TaW2Mo2 (I4/mmm) was studied in DFT (PBE), where its a-axis lattice constant equals 3.191 angstrom, its lattice constant c equals 16.05 angstrom, its ρ equals 15.05 g/cm^3, its average nearest-neighbor distance ⟨dNN⟩ equals 2.749 angstrom and its minimum nearest-neighbour distance equals 2.736 angstrom.
Within SCAN, the (110) surface of cesium iodide (Fm-3m) (8.1 Å thick film) is found to have a theoretical Eg (direct) of 3.949 eV. Measurements on bulk CsI (Pm-3m) find a band gap of 6.2 eV.